{"formula": "(0 1 0)-oriented ordered YGa₀.₅Al₀.₅N₂ surface", "sg": "Cm", "case": "5.2 Å slab", "xc": "GGA-PBEsol", "E_vac − E_CBM [eV]": 2.55}
{"formula": "Pb2SSe", "sg": "R-3m", "case": "(11-20) surface, 6.5 Å film", "xc": "MS2", "calculated band gap [eV]": 0.00, "experimental value": "bulk PbS0.5Se0.5 (alloy, Fm-3m): band gap = 0.33 eV (300 K)"}
{"formula": "cesium lithium indium chloride (Cs₂LiInCl₆)", "sg": "Fm3̄m", "case": "oxygen incorporated on the chlorine sublattice (OCl), 16.7% O doping", "xc": "rev-vdW-DF2", "calculated widest gap in the density of states around E_F [eV]": 2.964, "calculated energy of the lowest unoccupied state relative to the highest occupied state [eV]": 0.000}
{"formula": "rhombohedral tetraboron carbide", "xc": "r²SCAN", "cell parameter a [angstrom]": 5.632, "unit-cell edge length c [angstrom]": 12.08, "experimental value": "a = 5.6, c = 12.12 Å"}
{"formula": "intermetallic LiCu₃", "sg": "Fmmm", "case": "biaxially strained by -0.5% in the (110) plane", "xc": "GGA-PBE", "density of states within about 0.4 eV of the Fermi energy [states/eV per atom]": 0.322}
{"formula": "titanium tantalum carbide (TiTaC₂)", "sg": "P4/mmm", "xc": "PET-OMat-S (machine-learned potential)", "atomic volume [Å³/atom]": 10.7}
{"formula": "MgFeF4", "sg": "Cmmm", "case": "(100) surface, 13.3 Å film", "xc": "LDA", "workfunction [eV]": 5.76}
{"formula": "In2TeSe", "sg": "R3m", "case": "sheet, 2 layers", "xc": "PBE+D3(BJ)", "calculated minimum direct band gap [eV]": 0.864}
{"formula": "TaNbW2Si8", "sg": "P-1", "xc": "LDA", "formation energy from the elements [eV per atom]": -0.49}
{"formula": "WP2", "sg": "Cmc21", "case": "(010) surface, 22.3 Å film", "xc": "GGA-PBE", "γ_surf [J/m^2]": 1.43}
{"formula": "TiMg₂GeO₆", "sg": "R3", "case": "neutral magnesium antisite on the germanium site (MgGe), periodic cell with 40 atoms", "xc": "GGA-PBE", "net spin magnetic moment per cell [μ_B]": 1.999, "maximum local spin moment [μ_B]": 0.218}
{"formula": "(112̄0)-oriented ordered Mg₀.₅Zn₀.₅Te surface", "sg": "P3m1", "case": "4.4 Å slab", "xc": "GGA-PBEsol", "E_vac − E_CBM [eV]": 3.02}
{"formula": "InGa3S4", "sg": "P3m1", "case": "As substituting for S (site 2 of 4), 1 in 16", "xc": "rev-vdW-DF2", "remark": "doubtful: the moment doesn't fit the electron count, so bands are partly filled on this k-mesh", "net spin magnetic moment per cell [μ_B]": 0.556, "maximum local spin moment [μ_B]": 0.061}
{"formula": "Cu2ZnSnSe4", "sg": "I-42m", "case": "neutral O interstitial, 32-atom cell", "xc": "GGA-PBE", "largest atomic shift in the host crystal [angstrom]": 0.471}
{"formula": "(1 0 0)-oriented ThCr2Si2-type Pd₂LaAs₂ surface", "case": "6.5 Å slab", "xc": "GGA-PBE", "workfunction [eV]": 3.89}
{"formula": "MgCd5Se5Te", "sg": "Cm", "case": "Sb substituting for Cd (site 2 of 5), 1 in 15", "xc": "GGA-PBEsol", "remark": "doubtful", "substitution energy E_sub [eV]": 2.31}
{"formula": "(0 1 0)-oriented ordered In₀.₇₅Ga₀.₂₅N surface", "sg": "Cm", "case": "6.9 Å slab", "xc": "HSEsol", "E_vac − E_CBM [eV]": 4.54}
{"formula": "cadmium dichloride (CdCl₂)", "case": "neutral chlorine vacancy (VCl) in a sheet, periodic cell with 36 atoms", "xc": "GGA-PBE", "height difference Δz between the highest and lowest atoms [angstrom]": 3.047, "average displacement of first-nearest-neighbor atoms away from the defect site [angstrom]": -0.022, "largest atomic shift in the host crystal [angstrom]": 0.162}
{"formula": "tantalum tungsten nitride (TaWN₂)", "sg": "Imm2", "case": "(1 0 0) surface, 4.4 Å slab", "xc": "GGA-PBE", "workfunction [eV]": 4.05}
{"formula": "Sn3Si15Ge17Sb", "sg": "R3m", "xc": "GGA-PBE", "remark": "doubtful", "maximum local spin moment [μ_B]": 0.002}
{"formula": "Ga₂Al₄PAs₂Sb₃", "sg": "Pm", "xc": "LDA", "atomic volume [Å³/atom]": 24.7}
{"formula": "SnVS₂Se₂", "sg": "Pm", "case": "freestanding sheet, 2L", "xc": "PBE+D3(BJ)", "remark": "doubtful", "workfunction [eV]": 5.57}
{"formula": "(1 0 0)-oriented InGa₂AsSb₂ surface", "sg": "I4̄m2", "case": "8.3 Å slab", "xc": "MACE-MPA-0 (machine-learned potential)", "γ_surf [J/m^2]": 0.24}
{"formula": "Ir2P", "case": "(111) film, about 10 Å thick, with Co for the outermost Ir", "xc": "GGA-PBE", "workfunction [eV]": 4.22}
{"formula": "GaAl3SbAs3", "sg": "Pm", "xc": "PET-MAD-S 1.6 (machine-learned potential)", "formation energy from the elements [eV per atom]": -0.45}
{"formula": "Al7P6As", "sg": "Cm", "case": "neutral Al vacancy (site 4 of 7), 42-atom cell", "xc": "GGA-PBEsol", "remark": "doubtful", "net spin magnetic moment per cell [μ_B]": 0.267, "maximum local spin moment [μ_B]": 0.086}
{"formula": "(0001)-oriented hexagonal close-packed nickel surface", "case": "8.0 Å slab", "xc": "WC", "density of states within about 0.2 eV of the Fermi energy [states/eV per atom]": 1.976, "spin polarization P close to the Fermi level [%]": -82.41, "maximum local spin moment [μ_B]": 0.695}
{"formula": "orthorhombic barium diiodide", "sg": "Pnma", "xc": "PET-OMAD-S+D3(BJ) (machine-learned potential)", "formation energy from the elements [eV per atom]": -2.18, "experimental value": "formation enthalpy = -144 kcal/mol (PbCl2 type, 298 K)"}
{"formula": "B2 FeCo", "xc": "GGA-PBEsol", "remark": "doubtful: it includes the strain energy of another functional's geometry", "formation energy from the elements [eV per atom]": -0.01}
{"formula": "Sn₂Ge₃Si₇", "sg": "Cm", "xc": "GGA-PBE", "average distance between Ge and its 4 nearest neighbours [angstrom]": 2.488}
{"formula": "(0 1 0)-oriented B₄N₃P surface", "sg": "Cm", "case": "5.5 Å slab", "xc": "GGA-PBE", "remark": "doubtful: the cells may differ in a second way, such as a distortion that only some of them made, so their differences needn't come from the stated change", "γ_surf [J/m^2]": -0.05}
{"formula": "(1 1 0)-oriented fcc iridium surface", "case": "8.2 Å slab", "xc": "GGA-PBEsol", "density of states within about 0.2 eV of the Fermi energy [states/eV per atom]": 1.173}